DFT results

Within PBEsol, MgHgZnTe3 [Cm] is found to have a computed widest gap near the Fermi level of 0.784 eV and a computed gap between filled and empty levels of 0.784 eV.

Within BEEF-vdW, the (10-11) surface of Ni2AgSn4 [R-3m] (10.9 Å film) is found to have a density of states within about 0.2 eV of the Fermi level of 0.419 states/eV per atom.

B2CV6 [R-3] was studied in PET-MAD-S 1.6 (machine-learned potential), where its shear modulus (Hill average) equals 99.40 GPa, its Young's modulus (Hill average) equals 253.9 GPa, its highest zone-centre vibration of the computed cell equals 683.3 cm⁻¹, its Poisson's ratio (Hill average) equals 0.277, its longitudinal speed of sound in a polycrystal equals 7.582 km/s and its transverse speed of sound in a polycrystal equals 4.212 km/s.

Within SevenNet-l3i5 (machine-learned potential), a neutral F vacancy (site 1 of 2) in Li2SnF6 [P42/mnm] (36-atom cell, from the pure elements) is found to have a formation energy of 4.22 eV.

Within SevenNet-0 (machine-learned potential), V3NiIr2 [C2/m] (remark: doubtful: it relaxed to a cell whose proportions differ from the given one's by over 8%) is found to have a formation energy of -0.39 eV/atom.

Within PBEsol, the neutral point defect Li_{i} in Si6Ge5Sn [Pm] (24-atom cell, from the pure elements) is found to have a formation energy of 0.01 eV.

The neutral point defect Cu_{i} in Ag7Cu2 [R-3] (36-atom cell) was studied in r2SCAN, where its largest shift of a host atom equals 1.312 Å.

Within r²SCAN+rVV10, ScNbO4 [Pnc2] is found to have a computed widest gap near the Fermi level of 3.797 eV and a computed gap between filled and empty levels of 3.797 eV. Experiment gives ScNbO4 (monoclinic wolframite-type, P2/c) a band gap of 4.8 eV (powder, UV-vis diffuse reflectance).